ZrTiPt2Si2 (P-4m2), -3% biaxial strain in the (001) plane by DFT (PBEsol) -> lowest zone-center optical phonon frequency (negative if imaginary) 105.1 cm^-1
Ni3Zr5 (P4/mmm) by PET-OMat-S (machine-learned potential) -> lowest zone-center optical phonon frequency (negative if imaginary) 46.86 cm^-1
AlPtMg2 (P6_3/mmc) by r2SCAN+D3(BJ)-ATM -> volume per atom 17.5 Å^3/atom
AlNb (Fd-3m) by DFT (LDA) -> DOS within ~0.2 eV of EF 0.827 states/eV per atom
CaFe2Si2 (I4/mmm), -2% uniaxial strain along [100] by PET-OMat-S (machine-learned potential) -> volume per atom 15.3 Å^3/atom
MnTiSb (P4/nmm) by SevenNet-l3i5 (machine-learned potential) -> volume per atom 18.2 Å^3/atom
SnFe2Mn (Fm-3m) by SevenNet-l3i5 (machine-learned potential) (remark: not the ground state) -> modulus of rigidity (Hill average) 38.75 GPa, Hill-averaged Young's modulus 106.4 GPa, elastic tensor component C11 174.5 GPa, elastic tensor component C12 122.3 GPa, elastic tensor component C44 50.51 GPa, polycrystalline Poisson's ratio ν (Hill average) 0.373
LaKSSe (R3m) by DFT (PBEsol) -> directionally averaged long-wavelength refractive index 2.273, birefringence (ne − no) -0.334
YLaCN2O2 (P3m1) by DFT (LDA) (remark: doubtful) -> mh* (harmonic average over directions) 1.683 mₑ
Fe4La3CaC4 (I4mm) by DFT (PBEsol) -> volume per atom 16.3 Å^3/atom
Cd4BeSe3Te2 (Imm2) by DFT (r2SCAN) (remark: doubtful) -> direction-averaged optical dielectric constant 6.883, directionally averaged long-wavelength refractive index 2.624
SnGeSeTe (R3m), at 0.5 GPa by DD-r2SCANH -> calculated smallest valence-to-conduction band gap at the same k-point 0.623 eV
Ag3GeS4 (I-42m) by MACE-MPA-0 (machine-learned potential) -> ΔHf -0.17 eV per atom
L12 Pt3Ag (Pm-3m), +1.6% uniaxial strain along [001], other dimensions held by DFT (r2SCAN) (remark: without LO-TO splitting) -> ω_max(Γ) 191 cm^-1
chalcopyrite AgGaS2 (I-42d) by BEEF-vdW (remark: without LO-TO splitting) -> ω_max(Γ) 336 cm^-1 [measured: highest zone-centre phonon 368 cm⁻¹ (a transverse E mode)]
Ag5Sr (F-43m) by DFT (r2SCAN) (remark: without LO-TO splitting) -> ω_max(Γ) 213 cm^-1